DFT (PBEsol) run on V3GaB8 in P-6m2 finished: G = 148 GPa, Young's modulus (Y) = 364 GPa
r2SCAN meta-GGA run on intermetallic PaNi₃(0001) surface in #194, non-spin-polarized finished: vacuum work function = 3.9 eV
phonons at Γ and the response to a field (r2SCAN) run on mercury zinc sulfide Hg₁₁ZnS₁₂ in #1, temperature: 600, bands: hse06, carriers: electrons, doping: 19 finished: static dielectric constant εs (AMSET input) = 26.8, effective polar-mode energy Epo = 10 meV
r2SCAN+rVV10 run on Tl₄Ge₈S₃ in #164 finished: ρ_calc = 6.39 g/cm^3, energy of cohesion = 3.60 eV per atom
r2SCAN+rVV10 run on thallium gallium oxide TlGaO₂ in #155 finished: energy above the convex hull of competing phases = -11 meV atom⁻¹
r2SCAN meta-GGA run on TaVO5 in Pnma finished: average volume per atom = 16 Å^3/atom; vs measured: volume 16.19 Å³/atom (diffraction)
r2SCAN+rVV10 run on CsTl3Sn4S6 in P21 finished: ΔHf = -0.6 eV per atom
HSE06 hybrid DFT run on hexagonal cadmium(II) sulfide finished: calculated min. direct gap = 2.23 eV; vs measured: band gap 2.4 eV (greenockite)
DFT (PBEsol) run on titanium germanide Ti₉Ge₇ in #149 finished: ΔHf = -0.6 eV per atom
r2SCAN meta-GGA run on Ta₄GeSi₇ in #180 finished: net magnetization = 0.0 μ_B/atom
r2SCAN+D4 run on zirconium(II) bromide in #194 finished: G = 20 GPa, Young's modulus (Y) = 48 GPa
Boltzmann equation in r2SCAN+U run on vanadium difluoride in #62, temperature: 300 finished: mean fractional phonon linewidth ⟨Γ/ω⟩ at room temperature from r²SCAN+U = 1.0 %, κC/(κP + κC) at room temperature (r2SCAN+U phonon BTE) = 2.00 %